First-principles data

Crystal	Symmetry	System	Method	Remark	Result	measured
BiAlO3	R3m	+1.5% uniaxial strain along [11-20], other dimensions held	PW91	-	calculated smallest direct gap 2.935 eV	-
Mn2NiAuSb2	R3m	-1% biaxial strain in the (0001) plane	DFT (PBE)	-	lattice constant a 4.310 Å; lattice constant c 21.86 Å; density 8.626 g/cm³; mean distance to the nearest neighbour 2.586 Å; shortest distance from Au to its first shell of neighbours 2.704 Å; longest distance from Au to its first shell of neighbours 2.859 Å	-
PtPdSi2	Pmn2_1	-	DFT (PBE)	-	volume 15.2 Å³ per atom	-
cubic SrF2	Fm-3m	-0.8% biaxial strain in the (110) plane	GW (G₀W₀@PBE)	-	calculated smallest direct gap 10.32 eV	-
LiPF6	R-3	-	r2SCAN meta-GGA	-	electron effective mass 0.78 electron masses	-
AlBP2	P-4m2	-	RPBE+D3	-	lowest optical phonon at the zone centre (negative if imaginary) 190.2 cm⁻¹	-
wurtzite ZnTe	P63mc	-	Stillinger-Weber (force field)	-	elastic constant C44 18.48 GPa	-
NiCu3Al4	P4/mmm	ε_biax = +1.5% in the (110) plane	DFT (PBEsol)	-	calculated band gap 0.00 eV	-
MoVP2F2	P-6m2	-	LDA+U	-	calculated band gap 0.00 eV	-
KLaSn2O6	P4/mmm	ε_biax = +2.4% in the (001) plane	PET-OMat-S (machine-learned potential)	-	energy relative to the unstrained cell 13.22 meV/atom; mean in-plane stress, positive in tension 6.094 GPa	-
In2S3	R-3c	+2% biaxial strain in the (10-10) plane	PBE0@PBE	doubtful: the step to a band edge, which was taken from another method's bands, may not hold here	calculated band gap 1.48 eV	unstrained In2S3 (β, I41/amd): band gap = 2.0 eV
WNbO4	P-6m2	biaxially strained by -3% in the (0001) plane, cell otherwise fixed	PBE+D3(BJ)	-	mean distance to the nearest neighbour 2.033 Å; shortest distance from W to its first shell of neighbours 2.035 Å; longest distance from W to its first shell of neighbours 2.035 Å	-
PdCuAuSn	F-43m	at 5 gigapascals	DFT (PBE)	-	density of states within about 0.2 eV of the Fermi level 0.382 states/eV per atom; mean Fermi velocity 8.716 10⁵ m/s	-
LiV2O4	Fd-3m	ε_biax = +1.5% in the (001) plane	DFT-LDA	-	density of states within about 0.4 eV of the Fermi level 0.739 states/eV per atom; spin polarisation near the Fermi level 52.57 %; largest spin moment on one atom 0.885 μB	-
Pt3Ag	Pm-3m	on the lattice of Pt3Zn	PET-MAD-S 1.6 (machine-learned potential)	-	shear modulus (Hill average) 66.86 GPa; Young's modulus (Hill average) 184.3 GPa; elastic constant C11 308.1 GPa; elastic constant C12 223.6 GPa; elastic constant C44 90.96 GPa; Poisson's ratio (Hill average) 0.378	-
tetrapalladium sulfide	P-42_1c	-	r2SCAN meta-GGA	-	volume 14.9 Å³ per atom	-
rutile titanium dioxide	P4_2/mnm	ε_biax = +3% in the (100) plane	DFT-LDA	-	volume 10.3 Å³ per atom	unstrained TiO2 (P42/mnm): volume = 10.41 Å³/atom (diffraction)
TaMo	Cmmm	-	DFT (PBE)	-	density 13.60 g/cm³; mean distance to the nearest neighbour 2.762 Å; lattice constant a 3.233 Å; lattice constant b 4.668 Å; lattice constant c 4.480 Å; mean distance from the Ta site to its 8 nearest neighbours 2.801 Å	-
Ba2SrWO6	R-3	uniaxially strained by -0.5% along [0001]	r2SCAN meta-GGA	-	volume 15.9 Å³ per atom	-
CsB2C6	Amm2	uniaxially strained by +0.8% along [010]	DFT (PBE)	doubtful	energy relative to the unstrained cell 0.359 meV/atom	-
TiSiC2	P3m1	biaxially strained by +3% in the (0001) plane, cell otherwise fixed	WC	-	calculated band gap 1.17 eV	-
NbW	Pm-3m	-	DFT (PBE)	-	density 13.52 g/cm³; mean distance to the nearest neighbour 2.805 Å; lattice constant a 3.239 Å; shortest distance from W to another atom 2.805 Å	-
Hf4O7Te	Pmm2	-	r2SCAN meta-GGA	doubtful: it includes the strain energy of another functional's geometry	formation energy -3.27 eV per atom	-
Hf2Zr2C3P	R-3m	-	DFT (PBEsol)	-	density of states within about 0.2 eV of the Fermi level 0.163 states/eV per atom	-
In3AlSbN3	Pmm2	-	DFT (PBEsol)	-	density of states within about 0.2 eV of the Fermi level 0.141 states/eV per atom	-
Pt3NiGe2Si2	Pm	ε_biax = -2.4% in the (001) plane	DFT (PBE)	-	density of states within about 0.2 eV of the Fermi level 0.319 states/eV per atom; energy relative to the unstrained cell 13.11 meV/atom; mean in-plane stress, positive in tension -5.712 GPa	-
InSc2F9	Cmmm	-	PET-MAD-S 1.6 (machine-learned potential)	-	shear modulus (Hill average) 40.04 GPa; Young's modulus (Hill average) 105.5 GPa; Poisson's ratio (Hill average) 0.317; longitudinal speed of sound in a polycrystal 6.957 km/s; transverse speed of sound in a polycrystal 3.600 km/s; elastic Debye temperature 468.2 K	-
Zr2Ni2GeSi3	Pm	-	DFT (PBEsol)	-	mean distance from the Zr site to its 12 nearest neighbours 2.901 Å	-
TiGaSb	Fdd2	-	DFT-LDA	doubtful: it includes the strain energy of another functional's geometry	formation energy -0.40 eV per atom	-
MgZn4O5	C2/m	-	r²SCAN+D4	doubtful	hole mass (harmonic mean over directions) 0.887 m_e	-
Pb2HfTiO6	P4/mmm	at 6 gigapascals	DFT (PBEsol)	doubtful	electron effective mass 0.71 electron masses	-
In2YAlN4	I-4	-	r2SCAN meta-GGA	-	density 5.667 g/cm³; mean distance to the nearest neighbour 2.020 Å; lattice constant a 4.892 Å; lattice constant c 9.832 Å; mean distance from the Y site to its 4 nearest neighbours 2.239 Å	-